At the hybrid DFT (HSE06) level, MnHgS2 (space group P3m1) shows a mean atomic volume of 24.3 Å³/atom.
According to EAM (force field), TaPt3 (space group P4/mmm, #123) (remark: doubtful: it relaxed to a cell whose proportions differ from the given one's by over 8%) has a mean atomic volume of 15.8 Å³/atom. Experiment gives TaPt3 (Pmmn) a volume of 15.39 Å³/atom (diffraction).
At the HSE06+D3(BJ) level, HfTi2S6 (space group C2/m) shows a mean atomic volume of 19.1 Å³/atom.
According to PET-OMAD-S (machine-learned potential), B2AsP (space group P-4m2, #115) has a mean atomic volume of 12.6 Å³/atom.
At the DFT (PBEsol) level, AlB3P4 (space group R3m, #160) shows a mean atomic volume of 13.4 Å³/atom.
According to rVV10, 2H-TaS2 (space group P63/mmc) (+1.5% uniaxial strain along [11-20]) has a mean atomic volume of 20.0 Å³/atom. As measured, unstrained TaS2 (P63/mmc) has a volume of 19.18 Å³/atom (diffraction).
According to PET-OMat-S (machine-learned potential), Ta2WMoP4 (space group Amm2, #38) has a mean atomic volume of 15.2 Å³/atom.
According to DFT (r2SCAN), Ti2V2CN3 (space group Pm, #6) has a mean atomic volume of 9.2 Å³/atom.
At the PET-OMat-S (machine-learned potential) level, LiGeNO (space group R3m, #160) shows a mean atomic volume of 11.0 Å³/atom.
At the DFT-LDA level, Cd2SSe (space group R3m, #160) shows a mean atomic volume of 25.9 Å³/atom.
At the r²SCANh+SOC level, CaSnTe2 (space group C2/m, #12) shows a mean atomic volume of 32.5 Å³/atom.
At the DFT (PBEsol) level, TiNbP2 (space group P-3m1, #164) shows a mean atomic volume of 15.3 Å³/atom.